Simulation summary

DFT (PBE) run on OsNi2Sn7 [Fmm2] finished: lattice constant a = 9.462 Å, lattice constant b = 13.39 Å, lattice constant c = 13.26 Å
DFT (PBEsol) run on CaPb2Zr3O9 [P4mm, tetragonal], (001) in-plane biaxial strain of -1.5% finished: lattice constant a = 4.027 Å, lattice constant c = 13.09 Å, density = 6.824 g/cm³, mean distance to the nearest neighbour = 2.103 Å, shortest distance from Ca to its first shell of neighbours = 2.378 Å, longest distance from Ca to its first shell of neighbours = 2.378 Å
DFT (PBE) run on BeCu4O6 [R-3m, rhombohedral] finished: lattice constant a = 6.016 Å, lattice constant c = 12.35 Å, density = 4.623 g/cm³, mean distance to the nearest neighbour = 1.893 Å
DFT (PBEsol) run on TaNbAsP [Cm, monoclinic], uniaxial [010] strain of +1.5% finished: lattice constant a = 11.89 Å, lattice constant b = 3.413 Å, lattice constant c = 10.10 Å, density = 9.619 g/cm³, mean distance to the nearest neighbour = 2.540 Å, shortest distance from Ta to its first shell of neighbours = 2.499 Å
DFT (PBEsol) run on Nb2GeS [Imm2, orthorhombic] finished: lattice constant a = 3.285 Å, lattice constant b = 3.468 Å, lattice constant c = 11.35 Å, density = 7.458 g/cm³, mean distance to the nearest neighbour = 2.523 Å
DFT (PBEsol) run on HfV3Si8 [Amm2, orthorhombic], uniaxial [001] strain of +0.75% finished: lattice constant a = 7.126 Å, lattice constant b = 3.463 Å, lattice constant c = 13.22 Å, density = 5.661 g/cm³, mean distance to the nearest neighbour = 2.459 Å, shortest distance from Hf to its first shell of neighbours = 2.633 Å
DFT (PBEsol) run on Sc4YN5 [I4/mmm, tetragonal], uniaxial [001] strain of -1% finished: lattice constant a = 3.239 Å, lattice constant c = 22.51 Å, density = 4.766 g/cm³, mean distance to the nearest neighbour = 2.199 Å, shortest distance from N to its first shell of neighbours = 2.174 Å, longest distance from N to its first shell of neighbours = 2.358 Å
PBE+D3(BJ) run on PtTe2 [P-3m1, trigonal] finished: lattice constant a = 4.052 Å, lattice constant c = 5.081 Å, density = 10.35 g/cm³, mean distance to the nearest neighbour = 2.705 Å [lab value: a = 4.01, c = 5.201 Å (CdI2 type), density = 10.16 g/cm³ (moncheite)]
PBE+D3(BJ) run on GaAl2B3N6 [Cm, monoclinic], uniaxial [010] strain of +1.5% finished: lattice constant a = 11.00 Å, lattice constant b = 2.747 Å, lattice constant c = 8.461 Å, density = 3.694 g/cm³, mean distance to the nearest neighbour = 1.616 Å, shortest distance from B to its first shell of neighbours = 1.446 Å
PBE+D3(BJ) run on Mo3VS8 [Pmm2, orthorhombic] finished: lattice constant a = 3.148 Å, lattice constant b = 11.86 Å, lattice constant c = 5.458 Å, density = 4.850 g/cm³, mean distance to the nearest neighbour = 2.374 Å, shortest distance from V to its first shell of neighbours = 2.338 Å
DFT (PBEsol) run on TiSnS4 [Pc], -1.2% biaxial strain in the (001) plane finished: lattice constant a = 5.866 Å, lattice constant b = 6.230 Å, lattice constant c = 6.199 Å, density = 4.358 g/cm³, mean distance to the nearest neighbour = 2.451 Å, shortest distance from Ti to its first shell of neighbours = 2.388 Å
DFT (PBE) run on YSc2N3 [C2/m, monoclinic], (001) in-plane biaxial strain of +1% finished: lattice constant a = 5.756 Å, lattice constant b = 9.974 Å, lattice constant c = 5.676 Å, density = 4.781 g/cm³, mean distance to the nearest neighbour = 2.297 Å, shortest distance from Y to its first shell of neighbours = 2.389 Å
PBE+D3(BJ) run on 1T-TaSe2, (0001) in-plane biaxial strain of -1.5% finished: lattice constant a = 3.387 Å, lattice constant c = 6.181 Å, density = 9.166 g/cm³, mean distance to the nearest neighbour = 2.586 Å, shortest distance from Ta to its first shell of neighbours = 2.586 Å, longest distance from Ta to its first shell of neighbours = 2.586 Å [lab value: unstrained TaSe2 (1T, P-3m1): a = 3.477, c = 6.272 Å, density = 8.569 g/cm³]
r2SCAN meta-GGA run on Y2Sc3N5 [C2/m], +3% biaxial strain in the (100) plane finished: lattice constant a = 10.95 Å, lattice constant b = 3.408 Å, lattice constant c = 8.361 Å, density = 4.745 g/cm³, mean distance to the nearest neighbour = 2.258 Å, shortest distance from N to its first shell of neighbours = 2.179 Å
DFT (PBEsol) run on rock-salt GeSe [Fm-3m] finished: lattice constant a = 5.558 Å, density = 5.865 g/cm³, mean distance to the nearest neighbour = 2.779 Å, shortest distance from Se to its first shell of neighbours = 2.779 Å, longest distance from Se to its first shell of neighbours = 2.779 Å [lab value: a = 5.73 Å (high-temperature cubic B1); GeSe (Pnma): density = 5.6 g/cm³]
DFT (PBEsol) run on Fe3Co2Ni7 [P-4m2], +1.2% biaxial strain in the (001) plane finished: lattice constant a = 3.543 Å, lattice constant c = 10.21 Å, density = 9.021 g/cm³, mean distance to the nearest neighbour = 2.448 Å, shortest distance from Co to its first shell of neighbours = 2.443 Å, longest distance from Co to its first shell of neighbours = 2.505 Å
DFT (PBE) run on Pb2HfNbO6 [P4/mmm, tetragonal], under an applied pressure of 9 GPa finished: lattice constant a = 4.052 Å, lattice constant c = 8.120 Å, density = 9.737 g/cm³, mean distance to the nearest neighbour = 2.184 Å, mean distance from the Hf site to its 6 nearest neighbours = 2.037 Å
DFT (PBEsol) run on Ga6InAlN8 [P-42m, tetragonal], (001) in-plane biaxial strain of -1% finished: lattice constant a = 4.499 Å, lattice constant c = 9.175 Å, density = 6.011 g/cm³, mean distance to the nearest neighbour = 1.939 Å, shortest distance from N to its first shell of neighbours = 1.890 Å, longest distance from N to its first shell of neighbours = 2.111 Å
r2SCAN meta-GGA run on TiW2NbC4 [Pmm2], at 10 GPa finished: lattice constant a = 2.939 Å, lattice constant b = 5.589 Å, lattice constant c = 5.118 Å, density = 10.99 g/cm³, mean distance to the nearest neighbour = 2.169 Å, shortest distance from Nb to its first shell of neighbours = 2.224 Å
PBE+U run on Gd2Co3Ge5 [Ibam, orthorhombic] finished: lattice constant a = 9.745 Å, lattice constant b = 11.73 Å, lattice constant c = 5.827 Å
DFT (PBE) run on BiSb3Te6, 2D form finished: lattice constant a = 4.322 Å, lattice constant b = 24.63 Å, mean distance to the nearest neighbour = 2.869 Å, height between the outermost atoms = 4.226 Å
rev-vdW-DF2 run on WMoSe4 [P-6m2, hexagonal] finished: lattice constant a = 3.303 Å, lattice constant c = 13.06 Å, density = 8.013 g/cm³, mean distance to the nearest neighbour = 2.543 Å
DFT (PBEsol) run on MgZn2S2Se [P3m1, trigonal] finished: lattice constant a = 3.920 Å, lattice constant c = 9.642 Å, density = 3.859 g/cm³, mean distance to the nearest neighbour = 2.355 Å
PBE+U run on A-site-ordered BaLaMn2O6 finished: lattice constant a = 3.955 Å, lattice constant c = 7.901 Å
r2SCAN meta-GGA run on InPbSi [P63/mmc, hexagonal], under an applied pressure of 1.5 GPa finished: lattice constant a = 5.140 Å, lattice constant c = 6.286 Å, density = 8.085 g/cm³, mean distance to the nearest neighbour = 3.026 Å, shortest distance from Pb to its first shell of neighbours = 2.968 Å, longest distance from Pb to its first shell of neighbours = 3.358 Å
r2SCAN meta-GGA run on TaNb2B2 [P4/mbm], +4.5% biaxial strain in the (001) plane finished: lattice constant a = 6.473 Å, lattice constant c = 3.215 Å, density = 9.574 g/cm³, mean distance to the nearest neighbour = 2.300 Å, shortest distance from Ta to its first shell of neighbours = 2.639 Å, longest distance from Ta to its first shell of neighbours = 2.875 Å
PBE+D3(BJ) run on In2SeS [P3m1, trigonal] finished: lattice constant a = 3.947 Å, lattice constant c = 16.27 Å, density = 5.153 g/cm³, mean distance to the nearest neighbour = 2.592 Å
DFT (PBE) run on SnGe [P63mc], -1.2% biaxial strain in the (11-20) plane finished: lattice constant a = 4.357 Å, lattice constant c = 7.105 Å, density = 5.392 g/cm³, mean distance to the nearest neighbour = 2.667 Å, shortest distance from Ge to its first shell of neighbours = 2.667 Å, longest distance from Ge to its first shell of neighbours = 2.678 Å
PBE+D3(BJ) run on MoReS2Se2 [P-6m2, hexagonal] finished: lattice constant a = 3.260 Å, lattice constant c = 12.16 Å, density = 7.479 g/cm³, mean distance to the nearest neighbour = 2.458 Å
DFT (PBE) run on Cr4MoGe3 [I4/mcm, tetragonal] finished: lattice constant a = 9.484 Å, lattice constant c = 4.954 Å
DFT (PBEsol) run on Ba-122 (BaFe2As2), uniaxial [001] strain of +0.8% finished: lattice constant a = 3.891 Å, lattice constant c = 12.45 Å, density = 7.027 g/cm³, mean distance to the nearest neighbour = 2.500 Å, shortest distance from Ba to its first shell of neighbours = 3.349 Å, longest distance from Ba to its first shell of neighbours = 4.317 Å [lab value: unstrained BaFe2As2 (I4/mmm): a = 3.963, c = 13.022 Å (powder XRD)]
DFT (PBE) run on Co3NiSiGe [Pm, monoclinic], (010) in-plane biaxial strain of +4.5% finished: lattice constant a = 5.223 Å, lattice constant b = 3.602 Å, lattice constant c = 7.505 Å, density = 7.908 g/cm³, mean distance to the nearest neighbour = 2.352 Å, shortest distance from Si to its first shell of neighbours = 2.299 Å